crystal, symmetry, case, method, remark, result, measured
BaLaAl2Ge2, P-3m1, -, WC, doubtful: it includes the strain energy of another functional's geometry, heat of formation -0.63 eV atom⁻¹, -
VSc3O4Br4, Fmm2, -, r²SCAN+D3(BJ)-ATM, doubtful, electron effective mass 4.36 m₀, -
PbB2SnO6, R-3, -, HSE06, -, electron effective mass 0.51 m₀, -
Zr3TiAg4In4, P-43m, -, SG4, -, "GH 38.81 GPa; modulus of elasticity (Hill average) 103.3 GPa; Γ-point frequency of the computational cell's topmost phonon branch 208.5 cm-1; E_mix (ref. ZrAgIn and TiAgIn, both F-43m) 6.528 meV/atom; Poisson's ratio (Hill) 0.331; polycrystalline longitudinal sound velocity 4.452 km/s", -
CuKSe, Cmcm, -, r²SCAN+SOC, -, volume per atom 27.7 Å3/atom, CuKSe (P63/mmc): volume 24.06 Å³/atom (diffraction)
Ba3PbSn2O9, P-3m1, -, PBEsol, without LO-TO splitting, maximum zone-center phonon frequency (no LO-TO splitting) 726 cm-1, -
Ti2MgC, P6_3/mmc, -, PBEsol, -, volume per atom 15.2 Å3/atom, -
La2TeSeH2, P-6m2, -, HSE06, -, computed min. direct gap 2.501 eV, -
K4IClBr2, I-4, +2.25% equibiaxial strain in (001), PBEsol, -, volume per atom 48.8 Å3/atom, -
PdFeMn2, Pmm2, 4 GPa, PBEsol, doubtful, lowest Γ-point phonon frequency excluding acoustic modes (imaginary reported as negative) 136.9 cm-1, -
SnInAu2, Pm, -, MACE-MPA-0 (machine-learned potential), -, volume per atom 22.3 Å3/atom, -
B20 PtAl, P213, +2.4% uniaxial strain along [111], TPSS, -, density of states within about 0.2 eV of the Fermi energy 0.214 states/eV per atom; energy difference ΔE with respect to the unstrained lattice 5.145 meV/atom; uniaxial stress (tension positive) 4.621 GPa, -
ZnMg4SSeTe3, Cm, -, WC, -, volume per atom 29.0 Å3/atom, -
AuRb2CsF4, Imm2, -, PBEsol, -, heat of formation -2.03 eV atom⁻¹, -
Au3Pt, C2/m, "ε_biax = +2.4% in the (001) plane, all other strains zero", LDA, -, ⟨vF⟩ 7.329 10⁵ m/s, -
GaIn2Zr3, P4/mmm, -, PBEsol, -, electron-phonon resistivity at 300 K 19.7 micro-ohm cm, -